DFT results

[r²SCAN+rVV10] CsCl-type thallium monobromide: isotropic modulus of rigidity = 12.3 GPa, E_iso = 32.1 GPa, isotropic Poisson's ratio = 0.310, elastic tensor component C11 = 46.2 GPa, elastic tensor component C12 = 19.3 GPa, elastic tensor component C13 = 19.3 GPa; vs experiment: shear modulus = 8.8 GPa, Young's modulus = 23 GPa, Poisson's ratio = 0.33, C11 = 37.6 GPa (cubic, single crystal, 298 K), C12 = 14.8 GPa (cubic, single crystal, 298 K)
[BLYP] wurtzite-derived beryllium silicon nitride: isotropic modulus of rigidity = 176 GPa, E_iso = 414 GPa, isotropic Poisson's ratio = 0.174, elastic tensor component C11 = 482 GPa, elastic tensor component C12 = 105 GPa, elastic tensor component C13 = 66.7 GPa
[rVV10] chalcopyrite zinc germanium diarsenide (space group No. 122): isotropic modulus of rigidity = 34.8 GPa, E_iso = 86.8 GPa, isotropic Poisson's ratio = 0.247, elastic tensor component C11 = 88.8 GPa, elastic tensor component C12 = 41.4 GPa, elastic tensor component C13 = 41.8 GPa
[vdW-DF3-opt2] delta′-LiAl3 (space group Pm-3m): isotropic modulus of rigidity = 43.1 GPa, E_iso = 106 GPa, isotropic Poisson's ratio = 0.226, elastic tensor component C11 = 134 GPa, elastic tensor component C12 = 29.4 GPa, elastic tensor component C13 = 29.4 GPa
[HSEsol] lithium calcium aluminium fluoride (LiCAF): isotropic modulus of rigidity = 39.5 GPa, E_iso = 101 GPa, isotropic Poisson's ratio = 0.274, elastic tensor component C11 = 124 GPa, elastic tensor component C12 = 45.0 GPa, elastic tensor component C13 = 54.4 GPa; vs experiment: Young's modulus = 96 GPa
[HSEsol] orthorhombic dinickel silicide (Ni₂Si) (space group No. 62): isotropic modulus of rigidity = 71.4 GPa, E_iso = 193 GPa, isotropic Poisson's ratio = 0.352, elastic tensor component C11 = 206 GPa, elastic tensor component C12 = 201 GPa, elastic tensor component C13 = 171 GPa; vs experiment: Young's modulus = 160.88 GPa
[RPBE] EuIG garnet: isotropic modulus of rigidity = 54.4 GPa, E_iso = 141 GPa, isotropic Poisson's ratio = 0.298, elastic tensor component C11 = 189 GPa, elastic tensor component C12 = 80.2 GPa, elastic tensor component C13 = 80.2 GPa; vs experiment: shear modulus = 74.5 GPa (garnet, 298 K, Hill average of single-crystal stiffnesses), Young's modulus = 192.6 GPa (garnet, 298 K, Hill average of single-crystal stiffnesses), Poisson's ratio = 0.293 (garnet, 298 K, Hill average of single-crystal stiffnesses), C11 = 251 GPa (garnet), C12 = 107 GPa (garnet)
[PBE0] Bi12SiO20 (space group I23): isotropic modulus of rigidity = 26.0 GPa, E_iso = 68.1 GPa, isotropic Poisson's ratio = 0.307, elastic tensor component C11 = 121 GPa, elastic tensor component C12 = 27.5 GPa, elastic tensor component C13 = 27.5 GPa; vs experiment: shear modulus = 33 GPa, Young's modulus = 84 GPa, Poisson's ratio = 0.28, C11 = 129.8 GPa (cubic, single crystal, 298 K), C12 = 29.7 GPa (cubic, single crystal, 298 K)
[LAK] hexagonal lutetium manganite (LuMnO₃) (space group No. 185): isotropic modulus of rigidity = 82.8 GPa, E_iso = 215 GPa, isotropic Poisson's ratio = 0.301, elastic tensor component C11 = 248 GPa, elastic tensor component C12 = 123 GPa, elastic tensor component C13 = 136 GPa
[B3LYP] tetragonal zircon bismuth vanadium tetraoxide (space group No. 141): isotropic modulus of rigidity = 38.1 GPa, E_iso = 103 GPa, isotropic Poisson's ratio = 0.350, elastic tensor component C11 = 181 GPa, elastic tensor component C12 = 44.4 GPa, elastic tensor component C13 = 86.5 GPa
[LDA] B2 thallium monochloride: isotropic modulus of rigidity = 14.0 GPa, E_iso = 37.3 GPa, isotropic Poisson's ratio = 0.335, elastic tensor component C11 = 55.1 GPa, elastic tensor component C12 = 29.0 GPa, elastic tensor component C13 = 29.0 GPa; vs experiment: shear modulus = 9.24 GPa (CsCl type, 300 K, Hill average from single-crystal constants, ultrasonic pulse), Young's modulus = 24 GPa, Poisson's ratio = 0.33 (CsCl type, 300 K, Hill average from single-crystal constants, ultrasonic pulse), C11 = 40.1 GPa (single crystal), C12 = 15.3 GPa (single crystal)
[r²SCAN+D4] body-centered cubic elemental potassium: isotropic modulus of rigidity = 1.30 GPa, E_iso = 3.47 GPa, isotropic Poisson's ratio = 0.336, elastic tensor component C11 = 4.1 GPa, elastic tensor component C12 = 3.2 GPa, elastic tensor component C13 = 3.2 GPa; vs experiment: shear modulus = 1.3 GPa (bcc), Young's modulus = 3.4 GPa, Poisson's ratio = 0.352, C11 = 3.715 GPa (single crystal), C12 = 3.15 GPa (single crystal)
[LDA] CaTi2O4-type magnesium chromite: isotropic modulus of rigidity = 112 GPa, E_iso = 287 GPa, isotropic Poisson's ratio = 0.282, elastic tensor component C11 = 372 GPa, elastic tensor component C12 = 143 GPa, elastic tensor component C13 = 91.6 GPa
[BLYP] MnP-type nickel monosilicide (space group No. 62): isotropic modulus of rigidity = 69.6 GPa, E_iso = 178 GPa, isotropic Poisson's ratio = 0.279, elastic tensor component C11 = 224 GPa, elastic tensor component C12 = 124 GPa, elastic tensor component C13 = 83.1 GPa; vs experiment: NiSi (Pnma): Young's modulus = 132 GPa (average in polycrystalline thin film)
[r²SCAN0] B1 titanium(IV) carbide: isotropic modulus of rigidity = 217 GPa, E_iso = 519 GPa, isotropic Poisson's ratio = 0.195, elastic tensor component C11 = 565 GPa, elastic tensor component C12 = 143 GPa, elastic tensor component C13 = 143 GPa; vs experiment: shear modulus = 193.1 GPa, Young's modulus = 451 GPa (NaCl type, 298 K), Poisson's ratio = 0.191, C11 = 500 GPa (cubic, single crystal, 298 K), C12 = 113 GPa
[r²SCANh] matlockite-type BaClF (space group P4/nmm): isotropic modulus of rigidity = 21.0 GPa, E_iso = 54.9 GPa, isotropic Poisson's ratio = 0.305, elastic tensor component C11 = 77.8 GPa, elastic tensor component C12 = 25.9 GPa, elastic tensor component C13 = 37.4 GPa; vs experiment: C11 = 71.9 GPa (sound velocities), C12 = 28.2 GPa (sound velocities), C13 = 31.9 GPa (sound velocities)